DFT results

compound & space group & case & theory & remark & result & experiment \\
\hline
Ga$_{2}$AlAs$_{2}$Sb & Imm2, #44 & under uniaxial strain of -2.25% in the [100] direction & r2SCAN & - & lattice parameter along the a axis 4.035 Å; lattice constant b 4.133 Å; c lattice constant 17.65 Å; crystallographic density D$_{x}$ 4.941 g/cm^3; mean distance to the closest neighbouring atom 2.487 Å; shortest Ga–neighbor distance in the first coordination shell 2.461 Å & - \\
Tl$_{4}$NiF$_{7}$ & F$\bar{4}$3m, #216 & - & PBE+U & - & lattice parameter along the a axis 10.41 Å & - \\
In$_{3}$GaSe$_{3}$S & P3m1, #156 & external pressure of 4 GPa & PBE+D3(BJ) & - & lattice parameter along the a axis 3.824 Å; c lattice constant 15.56 Å; crystallographic density D$_{x}$ 5.756 g/cm^3; mean distance to the closest neighbouring atom 2.543 Å; shortest Se–neighbor distance in the first coordination shell 2.477 Å; d$_{max}$ from Se to its first coordination shell 2.604 Å & - \\
CuMn$_{7}$C$_{2}$ & P4/mmm, #123 & - & LDA & doubtful & lattice parameter along the a axis 5.228 Å; c lattice constant 3.691 Å; crystallographic density D$_{x}$ 7.772 g/cm^3; mean distance to the closest neighbouring atom 1.999 Å & - \\
TiWMoNi & F$\bar{4}$3m, #216 & - & PBE & - & lattice parameter along the a axis 6.178 Å; crystallographic density D$_{x}$ 10.88 g/cm^3; mean distance to the closest neighbouring atom 2.675 Å & - \\
Sr$_{3}$LaTaAl$_{3}$O$_{12}$ & Amm2, #38 & under uniaxial strain of -1.6% in the [100] direction & PBEsol & - & lattice parameter along the a axis 3.817 Å; lattice constant b 10.88 Å; c lattice constant 10.92 Å; crystallographic density D$_{x}$ 6.269 g/cm^3; mean distance to the closest neighbouring atom 2.045 Å; shortest O–neighbor distance in the first coordination shell 1.894 Å & - \\
defect chalcopyrite CdGa$_{2}$Se$_{4}$ & - & -2% equibiaxial strain in (001) & r2SCAN & - & lattice parameter along the a axis 5.696 Å; c lattice constant 11.06 Å; crystallographic density D$_{x}$ 5.253 g/cm^3; mean distance to the closest neighbouring atom 2.450 Å; shortest Cd–neighbor distance in the first coordination shell 2.642 Å; d$_{max}$ from Cd to its first coordination shell 2.642 Å & unstrained CdGa2Se4 (I-4): a = 5.743, c = 10.756 Å (structure refinement); unstrained CdGa2Se4 (thiogallate type (defect chalcopyrite), I-4): density 5.34 g/cm³ \\
ordered Hf$_{0.5}$Zr$_{0.5}$O$_{2}$ & Pc, #7 & -1.5% equibiaxial strain in (001) & PBEsol & - & lattice parameter along the a axis 4.957 Å; lattice constant b 5.159 Å; c lattice constant 5.106 Å; crystallographic density D$_{x}$ 8.488 g/cm^3; mean distance to the closest neighbouring atom 2.052 Å; shortest O–neighbor distance in the first coordination shell 2.015 Å & - \\